Simulation summary

According to DFT (r2SCAN), AgCuNiSn in P21/m has a calculated band gap of 0.00 eV.
According to hybrid DFT (HSE06), a (11$\bar{2}$0)-oriented surface of Y$_{4}$Ag$_{2}$InGa in R$\bar{3}$m, No. 166 (5.1 Å thick) has a calculated band gap of 0.00 eV.
At the hybrid DFT (HSE06) level, Cd$_{4}$As$_{5}$P$_{3}$ in P1, No. 1 shows a calculated band gap of 1.91 eV.
At the r2SCAN+D4 level, a (001)-oriented surface of strontium orthosilicate in Fddd, No. 70 (9.7 Å thick) shows a calculated band gap of 4.04 eV.
At the HSEsol level, a (110)-oriented surface of Rh$_{3}$Ni in Pmmm, No. 47 (8.6 Å thick) shows a calculated band gap of 0.00 eV.
At the HISS level, Ba$_{4}$Mg$_{3}$Ag in P4/mmm, No. 123 shows a calculated band gap of 0.00 eV.
At the DFT (PBEsol) level, Ca3ScAu4 in P4/mmm shows a calculated band gap of 0.00 eV.
At the hybrid DFT (HSE06) level, the (010) surface of AgCu5 in Cmmm (10.9 Å film) shows a calculated band gap of 0.00 eV.
At the RS-DDH level, LaYTaNbO8 in C2 shows a calculated band gap of 5.75 eV.
According to AM05, a (100)-oriented surface of LaNi$_{9}$In$_{2}$ in P4/mbm, No. 127 (4.1 Å thick) has a calculated band gap of 0.00 eV.
At the MS2 level, Ge$_{2}$SnSiC$_{6}$ in Cm, No. 8 shows a calculated band gap of 0.00 eV.
According to DFT (PBEsol), a (010)-oriented surface of Hf$_{3}$NbCN$_{2}$ in Imm2, No. 44 (9.0 Å thick) has a calculated band gap of 0.00 eV.
According to hybrid DFT (HSE06), Ag2MnCr2S6 in C2/m has a calculated band gap of 0.77 eV.
According to r2SCAN+SOC, RhPt2Al4 in C2/m has a calculated band gap of 0.00 eV.
At the hybrid DFT (HSE06) level, PtHg4Cu3 in Pmmm shows a calculated band gap of 0.00 eV.
At the HSE12s level, a (11$\bar{2}$0)-oriented surface of RbKAg$_{2}$Te$_{2}$ in P$\bar{3}$m1, No. 164 (9.5 Å thick) shows a calculated band gap of 2.32 eV.
At the hybrid DFT (HSE06) level, the (010) surface of CsRbTlSb in Imm2 (9.3 Å film) shows a calculated band gap of 0.28 eV.
At the hybrid DFT (HSE06) level, ZrTi$_{6}$Sb$_{6}$ in P6/mmm, No. 191 shows a calculated band gap of 0.00 eV.
At the hybrid DFT (HSE06) level, a (100)-oriented surface of Zr$_{2}$TiN in Immm, No. 71 (9.9 Å thick) shows a calculated band gap of 0.00 eV.
According to HSE12, a (101)-oriented surface of VRu$_{3}$Ge$_{2}$ in P4/mmm, No. 123 (8.5 Å thick) has a calculated band gap of 0.00 eV.
According to HISS, the (001) surface of ZrNbO4 in C2/m (12.8 Å film) (remark: doubtful: a missing or small moment may come from starting with too little spin, or none) has a calculated band gap of 0.00 eV.
According to HSEsol, KAgF$_{6}$ in R$\bar{3}$m, No. 166 has a calculated band gap of 3.56 eV.
At the hybrid DFT (HSE06) level, a (11$\bar{2}$0)-oriented surface of TiNbMo in P3m1, No. 156 (4.5 Å thick) shows a calculated band gap of 0.00 eV.
At the hybrid DFT (HSE06) level, Nb$_{6}$Cu$_{7}$ in R$\bar{3}$m, No. 166 shows a calculated band gap of 0.00 eV.
At the DFT (PBEsol) level, a (110)-oriented surface of Au$_{5}$Sn$_{4}$ in I4/m, No. 87 (14.4 Å thick) shows a calculated band gap of 0.00 eV.
According to HISS, a (100)-oriented surface of Ba$_{2}$CrO$_{3}$F in P4/nmm, No. 129 (3.9 Å thick) has a calculated band gap of 3.42 eV.
According to hybrid DFT (HSE06), BaPtAuBi$_{2}$ in P2$_{1}$/m, No. 11 has a calculated band gap of 0.00 eV.
According to DFT (LDA), V$_{2}$S in P4/nmm, No. 129 has a calculated band gap of 0.00 eV.
According to BEEF-vdW, a (101)-oriented surface of Ti$_{2}$Co in I4/mmm, No. 139 (11.3 Å thick) has a calculated band gap of 0.00 eV. When bulk Ti2Co (Fd-3m) is measured, the band gap is 0 eV (a metal, no gap).
At the hybrid DFT (HSE06) level, TaGe in P213 shows a calculated band gap of 0.00 eV.
According to r2SCAN+SOC, a (110)-oriented surface of Ta$_{3}$Mo$_{2}$ in I4/mmm, No. 139 (6.8 Å thick) has a calculated band gap of 0.00 eV.
According to HSE03, HfTaC$_{2}$ in P4/nmm, No. 129 has a calculated band gap of 0.00 eV.